Computed values

the RPA on a reaction (on r2SCAN's orbitals) run on TaMoB2 [Amm2] finished: RPA energy released on N2 uptake = 3.65 eV per molecule
r2SCAN run on CeZnSn [P63/mmc] finished: cell volume per atom = 25.5 A^3/atom
r2SCAN run on Cu2CdGeTe2S2 [C2, #5], (001) facet finished: γ_surf = 0.40 J/m²
a learned potential, on a structure that it relaxed and DFT didn't run on TiCrAs [P-62m, #189], partner: GaN(10-10) finished: interfacial adhesion work W_adh with GaN(10−10) (relaxed and evaluated with an ML potential, without DFT relaxation) = 1.95 J/m², wetting ratio with the (10−10) surface of GaN predicted by a machine-learning force field on a geometry optimised by that force field and not by DFT = 0.42, interface energy with GaN(10−10) (MLIP, on an MLIP-relaxed structure without DFT relaxation) = 2.45 J/m²
r2SCAN+U+rVV10 run on Tutton salt Cs2Cu(SO4)2·6H2O finished: bulk modulus B_0 = 30 GPa
r2SCAN run on EuNiIn4 [Cmcm, #63] finished: calculated density = 8.17 g cm⁻³, decomposition energy (negative if stable) = -8 meV per atom, cohesive energy of the solid = 3.17 eV per atom, DOS at E_F = 0.39 per eV per atom
r2SCAN run on Ag2GeTeS2 [Cmc21] finished: shear modulus G = 14 GPa, tensile modulus = 40 GPa
G0W0 with spin-orbit coupling run on Ca3AsN [Pm-3m] finished: theoretical bandgap energy = 1.91 eV
HSE06 with spin-orbit coupling run on Cu2HgSiS4 [Pmn21] finished: theoretical bandgap energy = 1.64 eV
r2SCAN run on LiHo3GeS7 [P63] finished: formation energy = -1.82 eV per atom
r2SCAN run on Na2CoSe2 [Ibam, #72] finished: largest atomic magnetic moment = 2.23 μB, saturation magnetization = 0.00 T
r2SCAN run on L21 Co2MnSn finished: theoretical bandgap energy = 0.00 eV
r2SCAN run on B1 YN finished: calculated density = 5.83 g cm⁻³, decomposition energy (negative if stable) = -334 meV per atom, cohesive energy of the solid = 6.41 eV per atom [experimental value: density = 5.9 g/cm³, cohesive energy = 1197 kJ/mol (heats of formation)]
r2SCAN run on La5AgS8 [I-4, #82] finished: net magnetization = 0.00 μ_B/atom
HSE06 run on Cd4ZnTe5 [I-4, #82] finished: theoretical bandgap energy = 1.69 eV [experimental value: Cd0.8Zn0.2Te (alloy, F-43m): optical gap = 1.57 eV (300 K, transmission cut-on energy, optical transmission)]
r2SCAN+U+rVV10 run on wurtzite CoO [P63mc] (remark: not an altermagnet) finished: transport spin polarization for the optimal current direction = 0.00 %, maximum altermagnetic spin splitting = 0.00 eV, mean altermagnetic band splitting = 0.000 eV
r2SCAN+U run on NiGeTeO6 [P-31c] finished: formation energy = -1.43 eV per atom
diffusion Monte Carlo on cohesion (with LDA's fixed nodes, against r2SCAN) run on BaMg2Si2O7 [C2/c, #15] finished: diffusion Monte Carlo correction to the cohesive energy = -0.05 eV per atom
r2SCAN run on Ag2ZnGeTe4 [I-4, #82] finished: cell volume per atom = 30.5 A^3/atom
r2SCAN+U run on MoO3 [P4/nmm, #129] finished: shear modulus G = 73 GPa, tensile modulus = 179 GPa
AFQMC on cohesion (against r2SCAN) run on chalcopyrite ZnSnAs2 finished: ΔE_coh (AFQMC − DFT) = 0.03 eV per atom
r2SCAN run on GdPdZn [Pnma, #62] finished: formation energy = -0.72 eV per atom
r2SCAN run on PrRhGe3 [I4mm, #107], (110) facet finished: E_vac − E_F = 4.06 eV
r2SCAN run on Heusler Co2TiSn finished: cell volume per atom = 13.9 A^3/atom [experimental value: volume = 13.91 Å³/atom (diffraction)]
diffusion Monte Carlo on cohesion (with LDA's fixed nodes, against r2SCAN+rVV10) run on Ba2S3 [I41md, #109] finished: diffusion Monte Carlo correction to the cohesive energy = -0.33 eV per atom
r2SCAN run on CeRh2B2C [I4/mmm, #139] finished: cell volume per atom = 12.5 A^3/atom [experimental value: volume = 12.52 Å³/atom (diffraction)]
r2SCAN+U run on FeZrF6 [P-1, #2] finished: largest atomic magnetic moment = 3.48 μB, saturation magnetization = 0.00 T, magnetic energy difference ΔE = E_other − E_FM (lowest-energy other order) = -1 meV per magnetic atom
r2SCAN run on Sr3In(BO3)3 [R-3] finished: cell volume per atom = 12.3 A^3/atom
PBEsol run on CoGa4Al [I4/mcm, #140], (211) facet, nonmagnetic calculation finished: E_vac − E_F = 4.31 eV
r2SCAN run on cubic V3Si finished: theoretical bandgap energy = 0.00 eV [experimental value: band gap = 0 eV (a metal, no gap)]
HSE06 run on CaAl12O19 [P63/mmc, #194] finished: theoretical bandgap energy = 6.39 eV
r2SCAN run on perovskite TlCrO3 finished: net magnetization = 0.00 μ_B/atom